Computed values

According to vdW-DF3-opt2, B1 zirconium mononitride has an incompressibility of 261 GPa. In the lab, ZrN (Fm-3m) shows a bulk modulus of 216 GPa (single crystal, from measured single-crystal elastic constants).